MnNi (#123) was studied in PBEsol (remark: doubtful: the run may have ended in a false, metastable or unconverged electronic or spin state), where its cell volume per atom equals 11.0 A^3/atom. Experimentally, it has a volume of 11.89 Å³/atom (diffraction).

Within PBEsol, TaCu2KSe4 (#40) (under biaxial strain of +1% in the (010) plane) is found to have a cell volume per atom of 25.1 A^3/atom. In the lab, unstrained TaCu2KSe4 (Ama2) shows a volume of 25.52 Å³/atom (diffraction).

Within GFN1-xTB (tight binding), AlB3As4 (#215) is found to have a calculated VBM–CBM gap of 0.26 eV.

AlTaO4 (C2/c) (+0.75% biaxial strain in the (001) plane) was studied in PBEsol, where its reciprocal of the direction-averaged inverse hole effective mass equals 0.970 m_e, its E_strained − E_unstrained equals 0.552 meV atom⁻¹ and its average in-plane stress (σxx + σyy)/2 (tensile > 0) equals 1.333 GPa.

Ti6ZrN7 (#12) (+1.6% biaxial strain parallel to (001), zero out-of-plane strain) was studied in GFN1-xTB (tight binding), where its E_strained − E_unstrained equals 9.158 meV atom⁻¹ and its average in-plane stress (σxx + σyy)/2 (tensile > 0) equals 7.990 GPa.

ordered Mg0.625Cd0.375S (#81) (under uniaxial strain of +0.5% in the [100] direction) was studied in WC, where its calculated VBM–CBM gap equals 2.40 eV.

Within PBEsol, ordered Sn0.375Si0.625 (#215) (under uniaxial strain of +1.2% in the [111] direction) is found to have an E_strained − E_unstrained of 1.379 meV atom⁻¹ and a uniaxial normal stress (compression negative) of 1.476 GPa.

Within r²SCAN+SOC, InGaAsBi (#160) is found to have a compression modulus of 47 GPa.

NiPdSi2 (#31) (under uniaxial strain of +1% in the [001] direction) was studied in r2SCAN (remark: doubtful), where its D(E) averaged from about 0.2 eV below to about 0.2 eV above EF equals 0.235 states/eV per atom.

MoW2TiS8 (#25) was studied in GFN1-xTB (tight binding), where its D(E) averaged from about 0.4 eV below to about 0.4 eV above EF equals 0.363 states/eV per atom, its VRH shear modulus G equals 26.17 GPa and its isotropic Young's modulus in the Voigt–Reuss–Hill (VRH) scheme equals 67.86 GPa.

Within r²SCAN+rVV10, a 2D form of GeBiSbTe4 (biaxial in-plane strain ε = +4.8%) (remark: doubtful: the gap is so narrow that the bands may be crossed or inverted) is found to have a calculated lowest direct bandgap of 0.376 eV.

Within PBE+D3(BJ), indium monosulfide (#12) is found to have a ρ of 5.297 g cm⁻³, an average nearest-neighbor distance ⟨dNN⟩ of 2.553 Å, a length of lattice vector a of 11.68 Å, a cell parameter along the b axis of 3.971 Å, a unit cell dimension c of 4.254 Å and a β angle of the conventional unit cell of 111.0 degrees. When InS (Pnnm) is measured, the density is 5.18 g/cm³.